SCAN run on LaIr₃ [R3̄m, No. 166] finished: lattice parameter a = 5.359 Å, lattice parameter c = 26.281 Å [observed: a = 5.32, c = 26.34 Å (rhombohedral PuNi3 type, hexagonal setting, diffraction)]
rVV10 run on caustic potash [P2₁/c, No. 14] finished: lattice parameter a = 5.645 Å, cell length b = 3.946 Å, lattice parameter c = 7.879 Å, interaxial angle β = 110.91 deg [observed: a = 5.947 Å (77 K, neutron powder diffraction, on the paper's own axes)]
DFT-PBE run on BaAg2SnS4 [I222] finished: lattice parameter a = 6.853 Å, cell length b = 7.354 Å, lattice parameter c = 8.285 Å [observed: a = 6.854, b = 7.127, c = 8.117 Å (diffraction, on the paper's own axes)]
revPBE run on polydymite (trinickel tetrasulfide) finished: lattice parameter a = 9.527 Å [observed: a = 9.48 Å]
r2SCAN+rVV10 run on Fe₂Mo₃O₈ [P6₃mc, No. 186] finished: lattice parameter a = 5.763 Å, lattice parameter c = 9.849 Å [observed: a = 5.78, c = 10.061 Å (hexagonal polar, 275 K, neutron powder diffraction)]
MS2 run on FeB-type hafnium monosilicide finished: lattice parameter a = 6.838 Å, cell length b = 3.755 Å, lattice parameter c = 5.201 Å [observed: a = 6.889, b = 3.772, c = 5.223 Å (diffraction, on the paper's own axes)]
DFT-PBE run on Ba₆BiB₃S₁₂ [P2₁/c, No. 14] finished: lattice parameter a = 13.053 Å, cell length b = 21.265 Å, lattice parameter c = 8.551 Å, interaxial angle β = 102.12 deg
HSEsol run on olivine lithium manganese(II) phosphate finished: lattice parameter a = 10.350 Å, cell length b = 6.044 Å, lattice parameter c = 4.692 Å [observed: a = 10.46, b = 6.1, c = 4.744 Å (diffraction, on the paper's own axes)]
RPBE run on calcium diiodide [P3̄m1, No. 164] finished: lattice parameter a = 4.658 Å, lattice parameter c = 8.647 Å [observed: a = 4.48, c = 6.96 Å (diffraction)]
RPBE run on Cs₂AgF₄ [Cmce, No. 64] finished: lattice parameter a = 14.724 Å, cell length b = 6.953 Å, lattice parameter c = 6.953 Å
r2SCAN+rVV10 run on NaClO3 [P213] finished: lattice parameter a = 6.477 Å [observed: a = 6.576 Å (295 K)]
rVV10 run on rhombohedral cesium triiodogermanate finished: lattice parameter a = 8.418 Å, lattice parameter c = 10.581 Å [observed: a = 8.358, c = 10.61 Å (293 K, diffraction)]